Compound, Symmetry, System, Functional, Remark, Result, measured
CdB2GeO6, "R-3, No. 148", -, SevenNet-0 (machine-learned potential), without LO-TO splitting, highest zone-center phonon frequency 1186 cm⁻¹, -
TaCu, "P4/mmm, No. 123", -, HSE06, -, density of states within about 0.2 eV of the Fermi level 0.744 states/eV per atom; mean Fermi velocity 5.354 10⁵ m/s, -
VMoO5, P4/n, -, PBEsol, doubtful: it includes the strain energy of another functional's geometry, formation energy -2.11 eV per atom, -
Ga4As3Bi, "P-43m, No. 215", -, PET-OMAD-S (machine-learned potential), without LO-TO splitting, highest zone-center phonon frequency 237 cm⁻¹, -
ordered Mg0.4Cd0.6Se0.6Te0.4, "R3m, No. 160", uniaxially strained by -3.6% along [0001], HSE06, -, volume 30.0 Å³ per atom, -
ZrMo2O8, C2/c, +1% uniaxial strain along [100], HSE06, -, theoretical smallest direct gap 4.454 eV, -
TiNi2Ge, P63/mmc, -, PBEsol, -, formation energy -0.60 eV per atom, -
CaIn2O4, "Fd-3m, No. 227", constrained to the CaY2O4 lattice, r2SCAN, -, static dielectric constant 11.7, -
Ga3Pt2, "P-3m1, No. 164", -, MS-B86bl, -, formation energy -0.65 eV per atom, -
SrYZn, I4/mmm, -, HSE06, without LO-TO splitting, highest zone-center phonon frequency 148 cm⁻¹, -
Pt2AgGa, "P4/mmm, No. 123", -, mBEEF, -, density of states within about 0.2 eV of the Fermi level 0.226 states/eV per atom; mean Fermi velocity 10.77 10⁵ m/s, -
Pb2SnSTe2, P3m1, -, HISS, -, theoretical band gap 0.87 eV, -
ordered Cs0.5RbK0.5S, "P-4m2, No. 115", uniaxially strained by +1.2% along [100], PBEsol, -, static dielectric constant 6.7, -
Sn3Si6C, "Imm2, No. 44", (001)-plane biaxial strain: +1%, HSE06, -, "density of states within about 0.2 eV of the Fermi level 0.091 states/eV per atom; energy relative to the unstrained cell 1.866 meV/atom; mean in-plane stress, positive in tension 1.428 GPa", -
PdPtH6, "R-3, No. 148", "(10-10) in-plane biaxial strain of +1.6%, no out-of-plane cell relaxation", SevenNet-l3i5 (machine-learned potential), without LO-TO splitting, highest zone-center phonon frequency 1516 cm⁻¹, -
Mo2Zn, "P-3m1, No. 164", -, HSE06, -, theoretical band gap 0.00 eV, -
CoCu2In2, "P3m1, No. 156", at 4 GPa, PBEsol, doubtful, net magnetic moment 0.05 μB per atom, -
La4GeP, "P4/mmm, No. 123", -, r2SCAN, -, volume 30.7 Å³ per atom, -
CsRb2InBr3Cl, "Pm, No. 6", (001)-plane biaxial strain: -1.6%, HSE06, -, theoretical smallest direct gap 4.212 eV, -
InAlO3, "R3m, No. 160", -, r2SCAN, -, mean electron effective mass 0.29 electron masses, -
delafossite PdCoO2, -, -, LDA, -, theoretical band gap 0.00 eV, "band gap = 0 eV (a metal, no gap)"
ScTiFe4, "F-43m, No. 216", -, r2SCAN, doubtful; without LO-TO splitting, highest zone-center phonon frequency 365 cm⁻¹, -
ScNbMoGa, "P4mm, No. 99", -, r2SCAN, -, lattice constant a 3.344 Å; lattice constant c 6.287 Å; density 7.170 g/cm³; mean distance to the nearest neighbour 2.794 Å; shortest distance from Mo to its first shell of neighbours 2.720 Å; longest distance from Mo to its first shell of neighbours 2.919 Å, -
La2NiZn, "Amm2, No. 38", at 6 GPa, PET-OMat-S (machine-learned potential), without LO-TO splitting, highest zone-center phonon frequency 198 cm⁻¹, -
SnPbGe2Si2, P-1, -, MACE-MPA-0 (machine-learned potential), -, formation energy 0.16 eV per atom, -
SnGe4Si, "P3m1, No. 156", -, HSE06, doubtful: it includes the strain energy of another functional's geometry, formation energy 0.07 eV per atom, -
AuGaS2, "R-3m, No. 166", -, AK13, -, hole mass (harmonic mean over directions) 0.673 m_e, -
VNb4, "C2/m, No. 12", -, PET-OMat-S (machine-learned potential), -, lowest optical phonon at the zone centre (negative if imaginary) 83.20 cm⁻¹, -
CaCu2SiS4, I-42m, +1.6% uniaxial strain along [100], optPBE-vdW, -, "energy relative to the unstrained cell 0.644 meV/atom; uniaxial stress, positive in tension 0.634 GPa", -
CuSnBi, "F-43m, No. 216", at 1.5 GPa, r2SCAN, -, volume 23.7 Å³ per atom, -
YMgLa2, "Fm-3m, No. 225", -, MACE-MPA-0 (machine-learned potential), -, volume 33.1 Å³ per atom, -
bixbyite In2O3, -, -, HSE06, -, theoretical smallest direct gap 2.612 eV, "band gap = 2.7 eV (cubic bixbyite, single crystal, photoemission)"